DFT results

Calculations on monoclinic MnVSi₂ (P2₁) (-1.2% uniaxial strain along [010]) with DFT-PBEsol yield a lattice constant a of 4.591 Å, a lattice constant b of 4.533 Å, a lattice constant c of 4.594 Å, a density of 5.631 g/cm³, a mean distance to the nearest neighbour of 2.309 Å and a shortest distance from Si to its first shell of neighbours of 2.240 Å.
With DFT-PBEsol, we obtain for trigonal CdHgSeTe (P3m1) (-0.5% uniaxial strain along [0001]) an energy relative to the unstrained cell of 0.157 meV/atom and a uniaxial stress, positive in tension of -0.279 GPa.
Calculations on tetragonal ordered Hf₀.₅Zr₀.₅N (P4/mmm) (+3% biaxial strain in the (100) plane) with PET-OMAD-S (machine-learned potential) yield a volume of 12.0 Å³ per atom.
Calculations on Ni with r2SCAN+rVV10 yield an elastic constant C12 of 179.7 GPa, an elastic constant C44 of 148.9 GPa, a largest spin moment on one atom of 0.736 μB, a Poisson's ratio (Hill average) of 0.291, a longitudinal speed of sound in a polycrystal of 6.310 km/s and a transverse speed of sound in a polycrystal of 3.424 km/s. When it is measured, the C12 is 151 GPa, the C44 is 125 GPa (fcc), the ordered moment is 0.6 μB (for Ni, reduced to saturation at 0 K), the Poisson's ratio is 0.32 (fcc, polycrystal), the longitudinal speed of sound is 5814 m/s, or 5.814 km/s (polycrystal, hard) and the transverse speed of sound is 2.96 km/s (293 K, isotropic solid).
Calculations on tetragonal TaAs₂ (I4/mmm) with PET-MAD-S 1.6 (machine-learned potential) yield a lowest optical phonon at the zone centre (negative if imaginary) of 143.6 cm⁻¹.
Calculations on monoclinic TaNbCN (Pm) (+1.5% uniaxial strain along [100]) with DFT (LDA) yield a density of states within about 0.2 eV of the Fermi level of 0.577 states/eV per atom.
With DFT-PBE, we obtain for orthorhombic BaMn₂O₃ (Cmmm) a net moment of 1.24 μB per atom.
With DFT-PBEsol, we obtain for orthorhombic HfZrO₃Se (Pmm2) a lowest optical phonon at the zone centre (negative if imaginary) of 53.16 cm⁻¹.
Calculations on tetragonal LaCo₂GeSi (I4mm) with SCAN yield a theoretical band gap of 0.00 eV.
With PBE+U, we obtain for monoclinic KCoCrF₆ (C2/c) a net moment of 0.00 μB per atom.
Calculations on rhombohedral RbSn₂P₃O₁₂ (R3̄) (-0.8% uniaxial strain along [0001]) with DFT-PBEsol yield an energy relative to the unstrained cell of 0.395 meV/atom and a uniaxial stress, positive in tension of -0.985 GPa.
Calculations on NiAs-type AlP (P6₃/mmc) (-0.5% biaxial strain in the (0001) plane) with DFT (LDA) yield a density of states within about 0.2 eV of the Fermi level of 0.176 states/eV per atom, a mean Fermi velocity of 5.759 10⁵ m/s, an energy relative to the unstrained cell of 0.545 meV/atom and a mean in-plane stress, positive in tension of -1.229 GPa.